DFT results

compound  space group  system  method  remark  highest-frequency Γ mode without LO–TO splitting [1/cm]  experimental value
In$_3$Al$_2$P$_2$Sb$_3$  R3m  -  DFT (r2SCAN)  without LO-TO splitting  344  -
Ba$_4$H$_4$At$_3$Cl  I4mm  -  DFT (r2SCAN)  without LO-TO splitting  918  -
ScInSe$_2$  R3m  -  DFT (PBEsol)  without LO-TO splitting  273  -
thortveitite-type Sc$_2$Si$_2$O$_7$  -  (100)-plane biaxial strain: -1.5%  DFT (PBEsol)  without LO-TO splitting  1130  -
PbNb2GaSb2  P-4m2  on the lattice of GeNb2GaSb2  DFT (PBEsol)  without LO-TO splitting  261  -
BaNi$_3$  R$\bar{3}$m  -  hybrid DFT (HSE06)  without LO-TO splitting  149  -
Ta$_3$Cr$_2$  R$\bar{3}$m  -  PET-OMat-S (machine-learned potential)  without LO-TO splitting  244  -
PbFe$_2$I$_6$  C2/m  cell parameters taken from PbMn$_2$I$_6$  rVV10  without LO-TO splitting  146  -
Mg$_2$Zn$_2$S$_3$Se  P3m1  under uniaxial strain of +1% in the [11$\bar{2}$0] direction  DFT (r2SCAN)  without LO-TO splitting  388  -
Ni$_4$MnGe$_3$  Im$\bar{3}$m  -  DFT (PBEsol)  not the ground state; without LO-TO splitting  258  -
K$_2$AuBr$_2$Cl$_2$  Cmmm  (001)-plane biaxial strain: -0.5%  DFT (r2SCAN)  without LO-TO splitting  264  -
ordered Ga$_{0.8}$In$_{0.2}$As  I$\bar{4}$m2  -  PET-OMAD-S (machine-learned potential)  without LO-TO splitting  263  -
Lu$_4$PAsBiSb  P2/m  -  hybrid DFT (HSE06)  without LO-TO splitting  255  -
SrCaPd$_2$Si$_2$  P4mm  -  hybrid DFT (HSE06)  without LO-TO splitting  271  -
Ni2Sn  Pmmn  -  DFT (PBEsol)  without LO-TO splitting  272  -
Mg$_4$GaNbO$_8$  F$\bar{4}$3m  -  DFT (r2SCAN)  without LO-TO splitting  836  -
LaTi$_2$In$_3$  P4/mmm  -  DFT (PBEsol)  without LO-TO splitting  214  -
Ba$_2$AlBiO$_6$  Fm$\bar{3}$m  -  MACE-MPA-0 (machine-learned potential)  without LO-TO splitting  589  -
kesterite Cu$_2$ZnSnS$_4$  -  -  DFT (r2SCAN)  without LO-TO splitting  344  highest zone-centre phonon = 352 cm⁻¹ (single crystal, polarised Raman scattering)
Ge$_2$TeSe$_4$S$_2$  C2  -  DFT (LDA)  without LO-TO splitting  315  -
WAs$_2$  P$\bar{6}$m2  -  DFT (PBEsol)  without LO-TO splitting  321  -
InBiO$_4$  Cmmm  (001)-plane biaxial strain: +1.5%  vdW-DF3-opt1  without LO-TO splitting  625  -
Ag2InGaO4  P-6m2  -  DFT (r2SCAN)  without LO-TO splitting  670  -
Mg$_3$AlB$_8$  P6/mmm  -  DFT (r2SCAN)  without LO-TO splitting  881  -